Simulation summary

With PET-MAD-S 1.6 (machine-learned potential), we obtain for MgZnF$_{4}$ [Cmmm, no. 65] (-0.8% [010] uniaxial strain) a mean atomic volume of 11.1 Å3/atom.

Calculations on Cd$_{3}$NiS$_{4}$ [Amm2, no. 38] with PBE yield a magnetic moment of 0.25 Bohr magnetons per atom.

Calculations on corundum-type Mg$_{4}$Ta$_{2}$O$_{9}$ (-2.4% (11$\bar{2}$0) biaxial strain) with optB88-vdW yield a calculated lowest direct band-gap energy E$_{dir}$ of 4.175 eV.

With PET-OMAD-S+D3(BJ) (machine-learned potential), we obtain for ScGaAl2N4 [P-42m] a lowest zone-centre optic mode frequency (negative when imaginary) of 200.9 cm⁻¹.

With PBEsol, we obtain for In$_{2}$Ga$_{2}$N$_{3}$Sb [Pm, no. 6] a ΔE$_{f}$ of -0.06 eV atom⁻¹.

Calculations on K2CuBiBr6 [Fm-3m] (at 2 GPa) with PBE yield an electron effective mass m* of 0.28 m_e.

Calculations on In$_{5}$AlP$_{6}$ [Pm, no. 6] (+1% (001) biaxial strain) with PBE yield an a of 7.271 angstrom, a length of lattice vector b of 4.200 angstrom, a unit-cell edge length c of 10.13 angstrom, a density of 4.225 g/cm³, a mean nearest-neighbour (NN) spacing of 2.521 angstrom and a shortest center-to-vertex distance in the In coordination polyhedron of 2.563 angstrom.

Calculations on LiTi$_{8}$O$_{13}$ [R$\bar{3}$, no. 148] (at a pressure of 4 GPa) with GFN1-xTB (tight binding) yield a mean atomic volume of 9.2 Å3/atom.

With optB86b-vdW, we obtain for Ta$_{6}$C$_{2}$N [P312, no. 149] a mean density of states in a window of roughly ±0.2 eV centred on E$_{F}$ of 0.317 states/eV per atom.

With r2SCAN, we obtain for TiO$_{2}$-B a mean atomic volume of 11.9 Å3/atom. In experiments on TiO2 (P42/mnm), the volume is 10.41 Å³/atom (diffraction).

With LDA+U, we obtain for grattarolaite (Fe$_{3}$PO$_{7}$) [R3m, no. 160] (+2.4% (0001) biaxial strain) (remark: not the ground state) a magnetic moment of 1.36 Bohr magnetons per atom.

Calculations on Sc$_{4}$InN$_{5}$ [C2/m, no. 12] (+2% (001) biaxial strain) with SevenNet-l3i5 (machine-learned potential) yield an elastic strain energy of 10.58 meV/atom and an avg. in-plane stress (+ = tension) of 6.870 GPa.

Calculations on zinc-blende GaN [F-43m] (at 1.5 GPa) with GW (G0W0 from LDA) yield a calculated band-gap energy of 2.82 eV. As measured, GaN (zincblende, F-43m) at ambient pressure has a band gap of 3.28 eV.

With PBEsol, we obtain for Al$_{5}$PAs$_{3}$Sb [R3m, no. 160] a density of 3.618 g/cm³, a mean nearest-neighbour (NN) spacing of 2.450 angstrom, an a of 4.049 angstrom, a unit-cell edge length c of 49.70 angstrom and a ⟨d⟩ from the Al site to its 4 NNs of 2.483 angstrom.

Calculations on Pb$_{2}$ZrSnO$_{6}$ [P4/mmm, no. 123] with PET-OMAD-S (machine-learned potential) yield a mean atomic volume of 13.9 Å3/atom.

Calculations on cubic double perovskite Sr$_{2}$CrReO$_{6}$ (-0.5% (001) biaxial strain) with PBE (remark: doubtful) yield a calculated band-gap energy of 0.00 eV. In experiments on Sr2CrReO6 (Fm-3m), the band gap is 0.21 eV (film, optical absorption and electrical transport).

Calculations on Si2CGe [P-4m2] (-1% biaxial strain in the (001) plane) with GFN1-xTB (tight binding) (remark: without LO-TO splitting) yield a top zone-centre optical mode of 502 cm⁻¹.

Calculations on hexagonal CdTe (biaxially strained by +3% in the (0001) plane, cell otherwise fixed) with r2SCAN+rVV10 yield a m$_{h}$* (harmonic average over directions) of 0.181 m_e. Experiment gives unstrained CdTe (zincblende, F-43m) a hole mass of 0.66 m_e.

Calculations on alpha-AlF3 [R-3c] with PBE0@PBE yield a calculated band-gap energy of 10.70 eV. As measured, it has a band gap of 11.0 eV (approximate value).

Calculations on Cu2HfWO6 [R-3] with PBEsol (remark: doubtful) yield a m$_{h}$* (harmonic average over directions) of 2.125 m_e.

Calculations on ZnIn2SiO6 [P4/mmm] with PBEsol (remark: without LO-TO splitting) yield a top zone-centre optical mode of 845 cm⁻¹.

With vdW-DF-cx, we obtain for YTlGe [Cmcm, no. 63] (remark: doubtful: it includes the strain energy of another functional's geometry) a ΔE$_{f}$ of -0.47 eV atom⁻¹.

With PBEsol, we obtain for Ti$_{3}$Ni$_{5}$ [Im$\bar{3}$m, no. 229] a mean atomic volume of 12.2 Å3/atom.

Calculations on α-HgS (-2% (0001) biaxial strain) with PBE+D3(BJ) (remark: without LO-TO splitting) yield a top zone-centre optical mode of 319 cm⁻¹. Measurements on unstrained HgS (P3121) find a highest zone-centre phonon of 342 cm⁻¹ (Raman and infrared spectroscopy).

Calculations on K2Ge2Br3I3 [Pmmm] (at 1.5 GPa) with PBE yield a mean atomic volume of 35.7 Å3/atom.

Calculations on K2Sn2Se5 [C2/c] (at 3 GPa) with r2SCAN yield a calculated lowest direct band-gap energy E$_{dir}$ of 1.318 eV.

With r2SCAN0, we obtain for InGa$_{2}$AlO$_{6}$ [R3, no. 146] a calculated lowest direct band-gap energy E$_{dir}$ of 5.656 eV.

With PBE+U, we obtain for BaMn$_{2}$B$_{2}$O$_{7}$ [P1, no. 1] a ΔE$_{f}$ of -2.52 eV atom⁻¹.

Calculations on a 2D sheet of CuSe with PBE yield a mean nearest-neighbour (NN) spacing of 2.448 angstrom, a z$_{max}$ − z$_{min}$ of the atomic positions of 3.196 angstrom, an a of 3.708 angstrom and a ⟨d⟩ from the Cu site to its 8 NNs of 2.535 angstrom.

With PBE, we obtain for SrHgPBr [Pmm2, no. 25] (-2% [001] uniaxial strain) a longest Sr–neighbour distance in the first coordination sphere of 3.217 angstrom.

Calculations on BiCrMoO$_{6}$ [P4$_{2}$nm, no. 102] with r2SCAN yield a magnetic moment of 0.33 Bohr magnetons per atom.

Calculations on Li$_{2}$CdSnGe$_{2}$ [R3m, no. 160] with PBEsol yield an a of 4.452 angstrom, a unit-cell edge length c of 21.80 angstrom, a density of 5.197 g/cm³ and a mean nearest-neighbour (NN) spacing of 2.648 angstrom.